BiCdTl₃ in P2₁/m
functional: BEEF-vdW
remark: doubtful
density of states within about 0.2 eV of the Fermi level: 0.478 states/eV per atom

C₇H₄BrNSe in P2₁
functional: MS1
mean electron effective mass: 2.36 electron masses

Sb₂PTe₃ in Cm, -0.5% uniaxial strain along [001]
functional: rVV10
volume: 32 Å³ per atom

ZrPbO₃ in P2₁/m
functional: r²SCAN
calculated band gap: 3.3 eV

ZrO₂ in C2/m
functional: GGA-PBEsol
volume: 15 Å³ per atom
experimental value: ZrO2 (P21/c): volume 11.72 Å³/atom (diffraction)

ordered Rb₀.₅K₀.₅PbAs in P3m1
functional: GGA-PBEsol
lowest optical phonon at the zone centre (negative if imaginary): 27.48 cm⁻¹

Ga7N2As3Sb2 in R3m, at 2 GPa
functional: r²SCAN
calculated band gap: 0.0 eV

ZrPt₃TeSe₇ in P3m1, -1.5% uniaxial strain along [11-20]
functional: r2SCAN+D3(BJ)
calculated band gap: 0.0 eV

Mo₃ZrHf₂N₆ in P6̄2m
functional: PET-OMat-S (machine-learned potential)
formation energy: -1.0 eV per atom

UReB3 in P63/mmc, +3.6% biaxial strain in the (0001) plane
functional: r²SCAN
strain normal to the (0001) plane: -1.493 %

Co₂LaP in Cmmm
functional: MACE-MPA-0 (machine-learned potential)
remark: without LO-TO splitting
highest zone-center phonon frequency: 343 cm⁻¹

C3H9IPb in P21/m
functional: rVV10
remark: doubtful
hole mass (harmonic mean over directions): 3.292 m_e

PbCdSe2 in P3m1, at 6 GPa
functional: TM
remark: doubtful
mean electron effective mass: 0.73 electron masses

Na2LiCa6N3Se3 in C2/m, -1.5% biaxial strain in the (100) plane
functional: LDA
calculated smallest direct gap: 0.666 eV

In₅Co₄Fe in P4/mmm, +1.6% uniaxial strain along [110]
functional: r²SCAN
net magnetic moment: 0.6 μB per atom

TiBaS₄ in C2/c, -2% biaxial strain in the (100) plane
functional: r²SCAN
calculated smallest direct gap: 1.797 eV

cubic CaSiO3 perovskite in Pm-3m
functional: TASK
calculated band gap: 6.4 eV

CuPd₂Pt in P4/mmm
functional: HSE
formation energy: -0.1 eV per atom

L10 NiCo, started as P4/mmm
functional: LAK
remark: doubtful: it includes the strain energy of another functional's geometry
formation energy: 0.0 eV per atom

Hf3Fe in Pm-3n
functional: r²SCAN
remark: not the ground state
net magnetic moment: 0.2 μB per atom

AlLiSe₂ in I4̄2d, -1.6% uniaxial strain along [100]
functional: GGA-PBEsol
mean electron effective mass: 0.37 electron masses

PtCoBr₆ in C2/m, spins alternating (001) planes
functional: LDA
net magnetic moment: 0.0 μB per atom

SnPbO₃ in I4/mcm, -1.5% biaxial strain in the (001) plane
functional: HSE
lattice constant a: 5.621 Å
lattice constant c: 8.365 Å
density: 9.396 g/cm³
mean distance to the nearest neighbour: 2.160 Å
shortest distance from Pb to its first shell of neighbours: 2.616 Å
longest distance from Pb to its first shell of neighbours: 2.811 Å
experimental value: unstrained SnPbO3 (phase not stated): density 8.1 g/cm³

ordered Mg₀.₅Zn₀.₅LaGe in Immm
functional: r²SCAN
bulk modulus: 59 GPa

Zr2Ag2In3Sn in Fmmm
functional: HSE
density of states within about 0.2 eV of the Fermi level: 0.289 states/eV per atom

Mg2Ru3O8 in C2/m
functional: HSEsol
remark: doubtful
volume: 11 Å³ per atom

HgKRbTe in F4̄3m
functional: GGA-PBEsol
hole mass (harmonic mean over directions): 0.550 m_e
shear modulus (Hill average): 9.59 GPa
Young's modulus (Hill average): 24.12 GPa
elastic constant C11: 25.37 GPa
elastic constant C12: 12.11 GPa

VNbB₆ in Cm, on the lattice of MnVB6
functional: GGA-PBEsol
calculated band gap: 0.0 eV

CrRbCs₂F₆ in Fm3̄m
functional: r²SCAN
shear modulus (Hill average): 17.07 GPa
Young's modulus (Hill average): 44.72 GPa
elastic constant C11: 81.78 GPa
elastic constant C12: 17.79 GPa
elastic constant C44: 10.90 GPa
largest spin moment on one atom: 2.552 μB

MnMoSe₄ in C2/m
functional: rev-vdW-DF2
volume: 20 Å³ per atom

Au₃Cu₂Ge in Cmmm
functional: PET-MAD-S 1.6 (machine-learned potential)
remark: doubtful: it relaxed to a cell whose proportions differ from the given one's by over 8%
volume: 15 Å³ per atom

NiRuF₆ in R3̄
functional: GGA-PBEsol
net magnetic moment: 0.5 μB per atom